Simulation summary

According to hybrid DFT (HSE06), SrNdAlO4 (I4mm) has an average volume per atom of 12.3 A^3/atom.
At the DFT (r2SCAN) level, Hf8Zr7TcO32 (P1) shows an E_f of -3.60 eV atom⁻¹.
According to r2SCAN+rVV10, BaC2O2N4·3H2O (Pnma) has a net spin moment of 0.00 μ_B/atom.
At the DFT (r2SCAN) level, the (110) surface of RhZn (Pm-3m) shows a surface energy σ of 1.89 J m⁻².
According to DFT (r2SCAN), PbSn15S32(01-12) (R-3m) has a surface energy σ of 0.37 J m⁻².
According to DFT (r2SCAN), Mg4TeSe2S(230) (Pmn21) has a surface energy σ of 0.47 J m⁻².
According to hybrid DFT (HSE06), GeSi7 (P-43m) has an average volume per atom of 20.4 A^3/atom.
At the DFT (r2SCAN) level, Tl3Mo15Se19(001) (P21/m) shows a r²SCAN ΔE_ads(H) of -0.18 eV.
According to DFT (r2SCAN), SrTa2O6 (Pnma) has a shear modulus μ of 82 GPa and a Young's modulus of elasticity of 205 GPa.
At the hybrid DFT (HSE06) level, GdSb2O4I (P21/c) shows a theoretical minimum vertical gap between the valence and conduction bands of 2.97 eV and a theoretical band gap in the presence of spin-orbit coupling of 2.83 eV.
At the rev-vdW-DF2 level, CrICl2 (C2/m) shows an average volume per atom of 26.1 A^3/atom.
At the r2SCAN+rVV10 level, LaBi3Te6(100) (P21/m) shows a surface energy σ of 0.38 J m⁻².
According to DFT (r2SCAN), the (110) surface of LaNi4O(AsO3)(AsO4)2 (P1) (remark: may be polar) has a surface energy σ of 0.68 J m⁻².
At the DFT (r2SCAN) level, the (010) facet of Al5O6(BO3) (Cmc21) shows a surface energy σ of 1.47 J m⁻².
According to DFT (r2SCAN), Sr24Hf5TiO36(11-20) (P-3) has a surface energy σ of 0.87 J m⁻².
According to vdW-DF-cx, Ta2CTe2 (P3m1) has a crystallographic density Dx of 10.83 g/cc, an E_hull (compound itself excluded from the hull) of 20 meV/atom and a density of states at the Fermi energy of 0.12 per eV per atom.
At the DFT (r2SCAN) level, A-site-ordered perovskite DyCu3Mn4O12 shows an E_f of -1.93 eV atom⁻¹.
According to DFT (r2SCAN), LiSr4Si4N8F (P4nc) has a shear modulus μ of 89 GPa and a Young's modulus of elasticity of 217 GPa.
At the DFT (r2SCAN) level, Sc2CoIr5B2 (P4/mbm) shows an incompressibility of 249 GPa.
At the G₀W₀@r2SCAN level, Ca3Sn2O7 (Cmc21) shows a theoretical difference between the direct and fundamental G0W0 band gaps without excitonic effects of 0.06 eV.
At the r2SCAN+rVV10 level, NiAs-type platinum monobismuthide shows a crystallographic density Dx of 14.79 g/cc, an E_hull (compound itself excluded from the hull) of -55 meV/atom, a cohesive energy of the solid of 4.60 eV atom⁻¹ and a density of states at the Fermi energy of 0.44 per eV per atom.
At the r2SCAN+rVV10 level, LaHfSbO6 (P312) shows a shear modulus μ of 58 GPa and a Young's modulus of elasticity of 153 GPa.
According to DFT (r2SCAN), monoclinic magnesium wolframate has a theoretical minimum vertical gap between the valence and conduction bands of 3.88 eV. Experimentally, it has a band gap of 4.06 eV (wolframite, monoclinic).
At the DFT (r2SCAN) level, orthorhombic strontium hafnium oxide(001) (Pnma) shows a surface energy σ of 1.43 J m⁻².
According to r2SCAN+rVV10, CdBiSb (C2/m) has a net spin moment of 0.00 μ_B/atom.
According to r2SCAN+rVV10, Ni2PtSn4 (C2/m) has a net spin moment of 0.00 μ_B/atom.
At the DFT (r2SCAN) level, Zr5Sb3O (P63/mcm) shows a net spin moment of 0.00 μ_B/atom.
At the r2SCAN+rVV10 level, ordered Sc0.125Al0.875N(021) (Cm) shows a surface energy σ of 2.32 J m⁻².
At the DFT (r2SCAN) level, Fe2Co2Al (R-3m) shows an incompressibility of 183 GPa.
According to RPBE, Sc3TiN4(201) (Cmmm) (remark: on (201), with the saddle 0.20 eV below the gas) has a RPBE activation energy for H2O dissociation from the gas phase of 0.00 eV.
At the r2SCAN+rVV10 level, the (10-1) facet of Zn2(BO3)(OH) (P21) shows a VBM depth below vacuum (semi-local functional) of 5.75 eV and a χ (semilocal DFT) of 2.18 eV.
At the r2SCAN+rVV10 level, Y5CuTe4 (I4/m) shows an E_f of -1.30 eV atom⁻¹.